Simulation summary

| Compound | Space group | System | Functional | Result | experimental value |
|---|---|---|---|---|---|
| HfTiO4 | I-4m2 | - | evGW@r²SCAN | theoretical smallest direct gap 5.300 eV | - |
| Ag2BiSbS2Cl4 | Amm2, orthorhombic | - | BEEF-vdW | theoretical smallest direct gap 1.023 eV | - |
| GaPO4 | C2/m, monoclinic | on the lattice of GaVO4 | r2SCAN | theoretical smallest direct gap 2.045 eV | unstrained GaPO4 (P3121): band gap 7.1 eV |
| CaZn2O3 | Immm, orthorhombic | - | AK13 | theoretical smallest direct gap 3.087 eV | - |
| Fr2NiF6 | Fm-3m, cubic | +1.5% biaxial strain in the (001) plane | PBEsol | theoretical smallest direct gap 1.711 eV | - |
| La2S2Te | R3m, rhombohedral | - | optPBE-vdW | theoretical smallest direct gap 1.599 eV | - |
| LaTaO4 | I4_1/a, tetragonal | at 5 GPa | r2SCAN | theoretical smallest direct gap 5.271 eV | - |
| Li3Ba2SrAsSb2 | Amm2 | - | HSE06 | theoretical smallest direct gap 1.466 eV | - |
| C8H6N2O2Se4 | P-1, triclinic | +1.6% biaxial strain in the (100) plane, other dimensions held | rVV10 | theoretical smallest direct gap 0.687 eV | - |
| PS3F | Pc, monoclinic | +3.6% biaxial strain in the (100) plane | r²SCAN+D3(BJ) | theoretical smallest direct gap 2.486 eV | - |
| HgS | P3m1, trigonal | - | HSE06 | theoretical smallest direct gap 0.352 eV | HgS (P3221): band gap 2.0 eV |
| InGaO3 | P6_1, hexagonal | -3% uniaxial strain along [0001], other dimensions held | PBEsol | theoretical smallest direct gap 2.093 eV | unstrained InGaO3 (β-Ga2O3 type, C2/m): band gap 3.3 eV (approximate) |
| K4Ta3NbO12 | Im-3m | -1% biaxial strain in the (111) plane | PBEsol | theoretical smallest direct gap 1.959 eV | - |
| C17H22B10 | P-1 | at 6 GPa | LDA | theoretical smallest direct gap 1.760 eV | - |
| ordered In0.4Al0.6As0.2P0.8 | R3m, rhombohedral | +1.6% biaxial strain in the (0001) plane | M08-HX | theoretical smallest direct gap 4.180 eV | - |
| KAgO2 | C2/c, monoclinic | - | HSE06 | theoretical smallest direct gap 3.277 eV; energy relative to the Pmmm structure -11.48 meV/atom | - |
| SrCdTi2N4 | P4mm, tetragonal | - | HSE06 | theoretical smallest direct gap 1.494 eV | - |
| Cu2ZnSnS4 | I-4 | - | TPSSh | theoretical smallest direct gap 1.073 eV | - |
| M-type LuTaO4 | C2/c, monoclinic | -1% biaxial strain in the (100) plane | MGGAC | theoretical smallest direct gap 4.818 eV | - |
| Ti2Pt2InSb | I-42d, tetragonal | -1.2% biaxial strain in the (001) plane | HSE06 | theoretical smallest direct gap 1.317 eV; energy relative to the unstrained cell 4.008 meV/atom; mean in-plane stress, positive in tension -2.609 GPa | - |
| ordered InCuHfSe2.5S0.5 | Pm, monoclinic | +1.5% uniaxial strain along [100] | SOGGA | theoretical smallest direct gap 0.300 eV | - |
| CaZrN2O8 | P-3 | - | PBEsol | theoretical smallest direct gap 3.395 eV | - |
| 4H-ZnS | - | +2% uniaxial strain along [0001], other dimensions held | HSE06@PBE | theoretical smallest direct gap 3.273 eV | unstrained ZnS (4H, P63mc): band gap 3.85 eV |
| C8H14O4 | P1, triclinic | +1% biaxial strain in the (010) plane, other dimensions held | HSE06+D3(BJ) | theoretical smallest direct gap 6.913 eV; hole mass (harmonic mean over directions) 3.131 m_e | - |